{"formula": "Zn3Mg3N4", "sg": "P2/m", "xc": "HSE06", "calculated band gap [eV]": 1.83}
{"formula": "PVO4", "sg": "Cmmm", "experiment": "PVO4 (Cmcm): ordered moment = 0.8 μB (for V, at 2 K, by neutron diffraction, on a powder)", "xc": "PBEsol", "remark": "not the ground state; doubtful", "largest spin moment on one atom [μB]": 0.921}